optPBE-vdW predicts that Zr incorporated on the Sc sublattice ($\mathrm{Zr_{Sc}}$) (site 3 of 3) in YSc$_3$Cu$_4$ (P4/mmm, #123) (1 in 12) (remark: doubtful: it includes the strain energy of another functional's geometry) has a substitution energy of 0.4 eV.
HISS gives Pb incorporated on the Y sublattice ($\mathrm{Pb_{Y}}$) in AlB2-type yttrium diboride (P6/mmm, #191) (1 in 8) a density of states N(E) averaged over approximately E$_F$ ± 0.4 eV of 0.251 states/eV per atom.
HSE06 gives Mg3Au4Zn (P4/mmm) a calculated band-gap energy of 0.0 eV.
As measured, EuPtGe3 (I4mm) has a saturation moment per atom of 1.3 μB (BaNiSn3-type tetragonal, single crystal, in a saturating field, 1.85 K, magnetisation). TASK predicts that EuPtGe$_3$ (I4mm, #107) has a magnetic moment per atom of 1.4 μB per atom.